Calculated properties

GGA-PBE predicts that Cr1 O3 Sc1 in R3c, No. 161 (spin polarisation off) has a lattice parameter a of 5.113 angstrom, a length of lattice vector c of 13.81 angstrom, a theoretical density of 4.619 g/cc and an average nearest-neighbor distance of 1.969 angstrom.

LDA gives N1 W1 in P63mc, No. 186 ((0001) biaxial strain, ε = -2.4%) a DOS within ~0.2 eV of E_F of 0.619 states/eV per atom and a Fermi velocity averaged over the Fermi surface of 4.282 10⁵ m/s.

GGA-PBEsol predicts that Co1 P1 W1 in Pnma, No. 62 (applied [001]–[100] shear of +5.4%) has an average nearest-neighbor distance of 2.236 angstrom, a d_min(Co–first shell) of 2.162 angstrom and a longest Co bond length in the first coordination shell of 2.338 angstrom.

GGA-PBE gives Mn12 P7 Y2 in P-6, No. 174 a formation enthalpy of -0.71 eV/atom.

GGA-PBE predicts that Cd5 S5 Se1 Zn1 in P3m1, No. 156 has a formation enthalpy of -0.65 eV/atom.

HSEsol gives an atomically thin sheet of Cl1 Sc1 Te1 (+2% uniaxial strain along the shortest lattice vector) an IP of 7.57 eV.

GGA-PBE gives an atomically thin sheet of Mo1 O6 W1 (in-plane ε_xx = ε_yy = +3%) (remark: doubtful) a longest O bond length in the first coordination shell of 2.204 angstrom.

GGA-PBE predicts that Mg1 Mn2 Te3 in P-3m1, No. 164 has a largest atomic spin magnetic moment of 4.219 μ_B.

PET-OMAD-S (machine-learned potential) predicts that SnHg3Se3Te in P4mm (remark: doubtful: it includes the strain energy of another functional's geometry) has a formation enthalpy of -0.18 eV/atom.

GGA-PBEsol predicts that In2PAs in R3m (+3% biaxial strain in the (0001) plane, other dimensions held) has an E(ε) − E(0) of 20.31 meV/atom and an avg. in-plane stress (+ = tension) of 3.803 GPa.

non-SCC DFTB (tight binding) gives 4H-SiC (uniaxial strain ε = +2.4% along [1-100]) an E(ε) − E(0) of 7.679 meV/atom and a uniaxial stress σ (positive in tension) of 9.162 GPa.

rVV10 predicts that half-Heusler NbRuSb in F-43m has a calculated minimum vertical band gap of 1.409 eV.

GGA-PBEsol predicts that CaCu5-type LaCo5 (uniaxial strain ε = -1% along [1-100]) has an average transverse strain of 0.390 %.

GGA-PBEsol gives Ge3SiO8 in C2/m a m_h* (harmonic average over directions) of 1.280 mₑ.

GGA-PBE gives Mg3CdZn2O6 in P3m1 (+0.5% uniaxial strain along [11-20]) an atomic volume of 13.0 A^3/atom.

GGA-PBEsol predicts that Al2 Ga3 N6 Sc1 in P31m, No. 157 ((0001) biaxial strain, ε = +0.5%) has an atomic volume of 11.6 A^3/atom.

GGA-PBEsol predicts that P2 Ru1 Zn1 in R3m, No. 160 has a DOS within ~0.2 eV of E_F of 0.702 states/eV per atom and a Fermi velocity averaged over the Fermi surface of 3.868 10⁵ m/s.

GGA-PBE predicts that rutile TiO2 in P42/mnm (+2.4% uniaxial strain along [001], other dimensions held) has an average nearest-neighbor distance of 1.984 angstrom, a d_min(O–first shell) of 1.984 angstrom and a longest O bond length in the first coordination shell of 2.010 angstrom.

GGA-PBE predicts that Lu1 O4 Ta1 in P-4m2, No. 115 (remark: without LO-TO splitting) has a highest phonon wavenumber at q = 0 (without LO–TO splitting) of 638 cm^-1.

When Cu2ZnSnSe4 (kesterite, I-4) is measured, the band gap is 1.0 eV (approximate value). HSE gives stannite-type Cu2ZnSnSe4 a calculated minimum vertical band gap of 0.616 eV.

MACE-MPA-0 (machine-learned potential) predicts that Hf2SnSiO8 in Imm2 has an atomic volume of 11.4 A^3/atom.

LDA predicts that Ti4Si3Ge in P2/m (at 15 GPa) has an atomic volume of 12.9 A^3/atom.

GGA-PBEsol predicts that O4 Si1 Sn1 in Pc, No. 7 ((001) biaxial strain, ε = +1%) has an E(ε) − E(0) of 0.672 meV/atom and an avg. in-plane stress (+ = tension) of 0.673 GPa.

r²SCAN gives Co3 Ni4 Si4 in P3m1, No. 156 (remark: doubtful: it includes the strain energy of another functional's geometry) a formation enthalpy of -0.33 eV/atom.

r²SCAN gives In3 Sb1 in Pmm2, No. 25 ((100) biaxial strain, ε = -1.2%) an avg. in-plane stress (+ = tension) of -0.814 GPa.

In experiments on V2O5 (Pmmn), the volume is 12.65 Å³/atom (diffraction). r²SCAN gives alpha-V2O5 in Pmmn, No. 59 an atomic volume of 12.6 A^3/atom.

rigid-ion Morse (force field) predicts that Mg1 O6 Zn5 in P-4m2, No. 115 has an atomic volume of 11.7 A^3/atom.

Experimentally, HgO (Pnma) has a bulk modulus of 44 GPa. MACE-MPA-0 (machine-learned potential) gives zinc-blende HgO a bulk modulus B_0 of 82 GPa.

rVV10 gives Co1 Rh1 in P-6m2, No. 187 ((11-20) biaxial strain, ε = +0.5%) an atomic volume of 13.2 A^3/atom.

PET-OMat-S (machine-learned potential) predicts that Ga1 N2 Y1 in P3m1, No. 156 ((0001) biaxial strain, ε = +2.4%) has an E(ε) − E(0) of 6.762 meV/atom and an avg. in-plane stress (+ = tension) of 2.900 GPa.

When ZrSiO4 (I41/amd) is measured, the volume is 10.99 Å³/atom (diffraction). PBE+U predicts that ZrSiO4 in F-43m has an atomic volume of 23.7 A^3/atom.

BLYP+U predicts that Sr2TiSnO6 in P4/mmm has an atomic volume of 13.6 A^3/atom.